Relaxed structures from a DFT study of Mg on C's site in C (Fd-3m); neutral

They can include metastable forms, forms that only their symmetry keeps from distorting, and reference structures, such as a clean host or a free molecule. Many lattices were held, and may come from another functional.

A supercell with the defect (63 C and 1 Mg atoms, net moment 2 μB), relaxed in r2SCAN:
64
Lattice="0 0 7.1222 0 -7.1222 0 7.1222 0 0" pbc="T T T"
Mg 0.464 -6.696 0.426
C 4.008 -6.677 0.446
C 2.245 -4.876 0.437
C 0.445 -3.118 0.446
C 5.767 -1.354 0.437
C 5.762 -4.871 0.479
C 4.006 -3.116 0.451
C 2.253 -1.363 0.459
C 3.117 -5.787 1.335
C 1.325 -4.005 1.339
C 4.874 -3.984 1.332
C 3.138 -2.248 1.334
C 6.678 -2.227 1.335
C 4.895 -0.435 1.339
C 6.53 -5.64 1.483
C 1.522 -0.631 1.515
C 2.245 -6.686 2.246
C 4 -4.894 2.228
C 2.226 -3.124 2.226
C 5.785 -3.11 2.228
C 0.454 -1.354 2.246
C 4.014 -1.336 2.226
C 5.762 -6.643 2.251
C 0.411 -4.871 2.251
C 1.325 -5.783 3.117
C 4.874 -5.79 3.138
C 3.112 -4.008 3.115
C 6.68 -3.984 3.138
C 1.334 -2.247 3.139
C 4.898 -2.222 3.115
C 3.137 -0.444 3.139
C 6.674 -0.435 3.117
C 0.445 -6.677 4.005
C 4.006 -6.671 4.006
C 2.226 -4.896 3.998
C 5.785 -4.894 4.012
C 0.439 -3.116 4.006
C 4.007 -3.116 4.006
C 2.227 -1.337 4.012
C 5.787 -1.336 3.998
C 3.138 -5.788 4.874
C 6.678 -5.787 4.896
C 1.334 -3.984 4.876
C 4.898 -4.008 4.9
C 3.113 -2.223 4.899
C 6.678 -2.248 4.874
C 1.332 -0.442 4.892
C 4.874 -0.444 4.876
C 2.253 -6.664 5.759
C 5.767 -6.686 5.768
C 0.454 -4.876 5.768
C 4.014 -4.896 5.787
C 2.227 -3.11 5.785
C 5.787 -3.124 5.787
C 0.432 -1.363 5.759
C 4.001 -1.337 5.785
C 1.522 -5.607 6.491
C 6.498 -0.631 6.491
C 4.895 -5.783 6.687
C 3.137 -3.984 6.678
C 6.674 -4.005 6.687
C 1.332 -2.23 6.681
C 4.874 -2.247 6.678
C 3.121 -0.442 6.681

A supercell with the defect (215 C and 1 Mg atoms, net moment 2 μB), relaxed in r2SCAN:
216
Lattice="0 0 10.6834 0 -10.6834 0 10.6834 0 0" pbc="T T T"
Mg 0.455 -10.248 0.435
C 4.013 -10.239 0.445
C 7.564 -10.237 0.447
C 5.787 -8.456 0.446
C 2.25 -8.434 0.434
C 0.444 -6.674 0.447
C 4.02 -6.664 0.445
C 2.227 -4.898 0.445
C 5.786 -4.896 0.447
C 9.346 -4.897 0.446
C 0.446 -3.122 0.445
C 4.023 -3.133 0.446
C 7.554 -3.129 0.445
C 9.324 -1.359 0.434
C 5.788 -1.337 0.445
C 9.313 -8.423 0.48
C 7.549 -6.659 0.45
C 2.261 -1.37 0.458
C 3.124 -9.351 1.333
C 6.673 -9.344 1.339
C 1.326 -7.562 1.338
C 4.898 -7.564 1.336
C 8.423 -7.533 1.335
C 3.118 -5.785 1.337
C 6.668 -5.778 1.336
C 10.235 -5.783 1.339
C 1.337 -4.011 1.337
C 4.903 -4.013 1.336
C 8.454 -4.008 1.337
C 3.152 -2.262 1.337
C 6.676 -2.227 1.337
C 10.241 -2.233 1.333
C 4.902 -0.447 1.337
C 8.452 -0.435 1.338
C 10.083 -9.193 1.491
C 1.528 -0.637 1.512
C 2.25 -10.25 2.25
C 5.787 -10.237 2.228
C 4.006 -8.457 2.226
C 7.554 -8.45 2.234
C 2.223 -6.677 2.225
C 5.784 -6.674 2.229
C 9.34 -6.664 2.234
C 0.444 -4.897 2.228
C 4.008 -4.899 2.228
C 7.564 -4.894 2.229
C 2.233 -3.13 2.231
C 5.789 -3.118 2.228
C 9.348 -3.116 2.226
C 0.457 -1.359 2.25
C 4.02 -1.342 2.231
C 7.567 -1.333 2.226
C 9.313 -10.204 2.26
C 0.411 -8.423 2.26
C 1.326 -9.345 3.121
C 4.898 -9.347 3.119
C 3.113 -7.568 3.115
C 6.67 -7.563 3.12
C 1.334 -5.784 3.121
C 4.895 -5.787 3.118
C 8.453 -5.78 3.12
C 3.12 -4.013 3.12
C 6.677 -4.005 3.118
C 10.237 -4.008 3.119
C 1.339 -2.256 3.145
C 4.903 -2.23 3.12
C 8.458 -2.222 3.115
C 3.146 -0.448 3.145
C 6.675 -0.443 3.121
C 10.236 -0.435 3.121
C 8.423 -9.348 3.151
C 10.239 -7.533 3.15
C 0.444 -10.237 4.009
C 4.02 -10.238 4.019
C 7.549 -10.233 4.025
C 2.223 -8.458 4.006
C 5.784 -8.455 4.01
C 9.34 -8.45 4.02
C 0.44 -6.659 4.024
C 4.005 -6.677 4.006
C 7.565 -6.674 4.009
C 2.227 -4.899 4.008
C 5.787 -4.896 4.007
C 9.345 -4.894 4.01
C 0.445 -3.129 4.019
C 4.008 -3.118 4.008
C 7.568 -3.115 4.006
C 2.231 -1.341 4.018
C 5.789 -1.337 4.008
C 9.348 -1.333 4.006
C 3.118 -9.347 4.898
C 6.668 -9.347 4.906
C 10.235 -9.344 4.9
C 1.334 -7.563 4.899
C 4.895 -7.566 4.896
C 8.453 -7.563 4.903
C 3.116 -5.787 4.896
C 6.676 -5.785 4.898
C 10.238 -5.778 4.906
C 1.336 -4.012 4.903
C 4.897 -4.007 4.897
C 8.456 -4.005 4.896
C 3.12 -2.23 4.902
C 6.678 -2.226 4.896
C 10.237 -2.227 4.898
C 1.336 -0.446 4.899
C 4.903 -0.446 4.903
C 8.453 -0.443 4.899
C 2.227 -10.238 5.785
C 5.786 -10.237 5.788
C 9.346 -10.237 5.787
C 0.444 -8.456 5.787
C 4.008 -8.456 5.784
C 7.564 -8.455 5.79
C 2.227 -6.675 5.785
C 5.787 -6.676 5.787
C 9.345 -6.674 5.79
C 0.444 -4.896 5.788
C 4.007 -4.897 5.786
C 7.566 -4.896 5.787
C 2.228 -3.119 5.788
C 5.787 -3.117 5.786
C 9.346 -3.118 5.784
C 0.445 -1.337 5.785
C 4.009 -1.338 5.788
C 7.565 -1.337 5.785
C 1.337 -9.346 6.672
C 4.904 -9.347 6.67
C 8.454 -9.347 6.675
C 3.12 -7.563 6.671
C 6.677 -7.566 6.679
C 10.237 -7.564 6.675
C 1.336 -5.781 6.671
C 4.897 -5.786 6.676
C 8.456 -5.787 6.679
C 3.117 -4.006 6.677
C 6.676 -4.007 6.676
C 10.237 -4.013 6.67
C 1.336 -2.23 6.673
C 4.897 -2.227 6.677
C 8.453 -2.23 6.671
C 3.12 -0.446 6.673
C 6.671 -0.446 6.671
C 10.236 -0.447 6.672
C 0.446 -10.239 7.561
C 4.023 -10.238 7.55
C 7.554 -10.238 7.554
C 2.233 -8.452 7.554
C 5.789 -8.456 7.565
C 9.348 -8.457 7.567
C 0.445 -6.664 7.554
C 4.008 -6.676 7.565
C 7.568 -6.677 7.569
C 2.228 -4.896 7.564
C 5.787 -4.897 7.567
C 9.346 -4.899 7.565
C 0.445 -3.133 7.55
C 4.007 -3.117 7.567
C 7.566 -3.118 7.565
C 2.227 -1.337 7.564
C 5.786 -1.338 7.564
C 9.343 -1.342 7.554
C 3.152 -9.346 8.421
C 1.339 -7.538 8.427
C 10.237 -2.262 8.422
C 1.335 -0.445 8.445
C 8.428 -0.448 8.427
C 10.241 -9.351 8.45
C 6.676 -9.347 8.456
C 4.903 -7.563 8.454
C 8.458 -7.568 8.461
C 3.12 -5.782 8.454
C 6.678 -5.787 8.457
C 10.237 -5.785 8.456
C 1.336 -4.01 8.454
C 4.897 -4.006 8.456
C 8.453 -4.013 8.454
C 3.116 -2.226 8.457
C 6.672 -2.23 8.454
C 4.901 -0.446 8.454
C 2.261 -10.225 9.313
C 5.788 -10.238 9.346
C 9.324 -10.249 9.324
C 4.02 -8.452 9.341
C 0.457 -8.434 9.324
C 2.231 -6.666 9.342
C 5.789 -6.675 9.347
C 0.445 -4.898 9.346
C 4.009 -4.896 9.346
C 7.565 -4.899 9.347
C 2.227 -3.12 9.346
C 5.786 -3.119 9.346
C 9.343 -3.13 9.341
C 0.432 -1.37 9.313
C 4.01 -1.337 9.346
C 7.556 -1.341 9.342
C 7.567 -8.458 9.351
C 9.348 -6.677 9.351
C 1.527 -9.172 10.047
C 10.062 -0.637 10.046
C 4.902 -9.346 10.237
C 8.452 -9.345 10.248
C 6.675 -7.563 10.24
C 10.236 -7.562 10.248
C 3.146 -7.538 10.235
C 1.336 -5.784 10.238
C 4.903 -5.781 10.238
C 8.453 -5.784 10.24
C 3.12 -4.01 10.238
C 6.671 -4.012 10.238
C 10.236 -4.011 10.237
C 8.428 -2.256 10.235
C 1.335 -2.238 10.238
C 4.901 -2.23 10.238
C 3.129 -0.445 10.238
C 6.675 -0.446 10.238

A supercell with the defect (63 C and 1 Mg atoms, net moment 2 μB), relaxed in HSE06:
64
Lattice="0 0 7.0868 0 -7.0868 0 7.0868 0 0" pbc="T T T"
Mg 0.459 -6.66 0.427
C 3.989 -6.644 0.443
C 2.235 -4.851 0.436
C 0.443 -3.103 0.443
C 3.987 -3.101 0.448
C 5.737 -1.349 0.436
C 5.731 -4.845 0.474
C 2.244 -1.359 0.453
C 3.102 -5.759 1.328
C 1.319 -3.985 1.332
C 4.849 -3.963 1.326
C 3.123 -2.237 1.327
C 6.644 -2.216 1.328
C 4.871 -0.433 1.332
C 6.493 -5.607 1.48
C 1.517 -0.631 1.508
C 2.235 -6.651 2.235
C 5.731 -6.612 2.242
C 3.981 -4.87 2.217
C 0.411 -4.845 2.242
C 2.215 -3.108 2.214
C 5.756 -3.095 2.217
C 0.45 -1.349 2.235
C 3.994 -1.33 2.214
C 1.319 -5.754 3.101
C 4.849 -5.761 3.123
C 3.097 -3.987 3.099
C 6.647 -3.963 3.123
C 1.328 -2.235 3.122
C 4.873 -2.211 3.099
C 3.121 -0.442 3.122
C 6.64 -0.433 3.101
C 0.443 -6.644 3.984
C 3.987 -6.639 3.986
C 2.215 -4.872 3.979
C 5.756 -4.87 3.991
C 0.438 -3.101 3.986
C 3.987 -3.101 3.986
C 2.217 -1.331 3.991
C 5.758 -1.33 3.979
C 3.123 -5.759 4.85
C 6.644 -5.759 4.871
C 1.328 -3.964 4.851
C 4.873 -3.987 4.875
C 3.098 -2.213 4.874
C 6.645 -2.237 4.85
C 1.326 -0.44 4.867
C 4.85 -0.442 4.851
C 5.737 -6.651 5.738
C 2.244 -6.633 5.728
C 0.45 -4.851 5.738
C 0.432 -1.359 5.728
C 3.994 -4.872 5.757
C 2.217 -3.096 5.756
C 5.758 -3.108 5.757
C 3.982 -1.331 5.756
C 1.517 -5.579 6.456
C 6.465 -0.631 6.456
C 3.121 -3.964 6.645
C 1.326 -2.22 6.647
C 4.85 -2.235 6.645
C 3.106 -0.44 6.647
C 4.871 -5.754 6.654
C 6.64 -3.985 6.654

A supercell with the defect (63 C and 1 Mg atoms, net moment 2 μB), relaxed in PBEsol:
64
Lattice="0 0 7.1099 0 -7.1099 0 7.1099 0 0" pbc="T T T"
Mg 0.463 -6.684 0.426
C 4.001 -6.665 0.444
C 2.242 -4.867 0.437
C 0.444 -3.113 0.444
C 4 -3.111 0.45
C 5.756 -1.353 0.437
C 5.751 -4.862 0.476
C 2.25 -1.361 0.456
C 3.112 -5.777 1.332
C 1.324 -3.998 1.337
C 4.865 -3.977 1.33
C 3.133 -2.244 1.332
C 6.666 -2.223 1.332
C 4.887 -0.435 1.337
C 6.514 -5.625 1.485
C 1.523 -0.635 1.516
C 2.242 -6.673 2.242
C 5.751 -6.634 2.248
C 0.413 -4.862 2.248
C 3.994 -4.886 2.224
C 2.222 -3.118 2.222
C 5.775 -3.106 2.224
C 0.452 -1.353 2.242
C 4.007 -1.334 2.222
C 1.324 -5.773 3.112
C 4.865 -5.78 3.133
C 3.108 -4.001 3.109
C 6.668 -3.977 3.133
C 1.333 -2.243 3.133
C 4.889 -2.219 3.109
C 3.132 -0.444 3.133
C 6.662 -0.435 3.112
C 0.444 -6.665 3.997
C 4 -6.66 3.999
C 2.222 -4.888 3.992
C 5.775 -4.886 4.004
C 0.439 -3.111 3.999
C 4 -3.111 3.999
C 2.224 -1.335 4.004
C 5.777 -1.334 3.992
C 3.133 -5.778 4.866
C 6.666 -5.777 4.887
C 1.333 -3.977 4.867
C 4.889 -4.001 4.891
C 3.108 -2.22 4.89
C 6.666 -2.244 4.866
C 1.33 -0.441 4.883
C 4.865 -0.444 4.867
C 2.25 -6.654 5.749
C 0.433 -1.361 5.749
C 5.756 -6.673 5.757
C 0.452 -4.867 5.757
C 4.007 -4.888 5.776
C 2.224 -3.106 5.775
C 5.777 -3.118 5.776
C 3.994 -1.335 5.775
C 1.523 -5.594 6.475
C 6.482 -0.635 6.475
C 4.887 -5.773 6.675
C 3.132 -3.977 6.666
C 6.662 -3.998 6.675
C 1.33 -2.227 6.669
C 4.865 -2.243 6.666
C 3.115 -0.441 6.669
